| formula | symmetry | case | functional | remark | computed E_gap [eV] | observed |
|---|---|---|---|---|---|---|
| Cd3Zn2SeTe4 | I-4m2 | (100) surface, 4.4 Å film | DFT-HSE06 | - | 2.44 | - |
| Sc2GaAlN4 | C2/m | (010) surface, 7.7 Å film | HISS | - | 2.52 | - |
| Ta6Mo | - | (10-11)-cut slab, ~8 Å thick ({653} of the parent cubic lattice), outermost Ta replaced by Hf | DFT-HSE06 | - | 0.00 | - |
| IrRh3 | Pm-3m | (111) facet, t_film = 8.8 Å | DFT-HSE06 | - | 0.00 | - |
| tetragonal MnRh2Sb | - | (100) facet, t_film = 8.2 Å | PBEsol+DMFT | - | 0.00 | - |
| CrPt | P4/mmm | (101) facet, t_film = 8.7 Å | PBEsol+DMFT | not the ground state | 0.00 | - |
| Ga6P5Sb | Cm | - | DFT-r2SCAN | - | 0.76 | - |
| Zr5Se4 | I4/m | (001) facet, t_film = 3.6 Å | DFT-HSE06 | - | 0.35 | - |
| Co2Pt | - | (110)-cut slab, t_film ≈ 7 Å, surface ∥ parent {100}_cubic | DFT-HSE06 | - | 0.00 | - |
| AgBiOSe | P4/nmm | - | DFT-HSE06 | - | 1.07 | band gap 0.95 eV (powder, diffuse reflectance) |
| In3BAs2Sb2 | Cm | (010) facet, t_film = 6.3 Å | DFT-HSE06 | - | 0.64 | - |
| Ta2NbP3 | - | (10-10) film, about 10 Å thick ({11-20} on the underlying hexagonal axes), with Mo for the outermost Ta | HISS+SOC | - | 0.00 | - |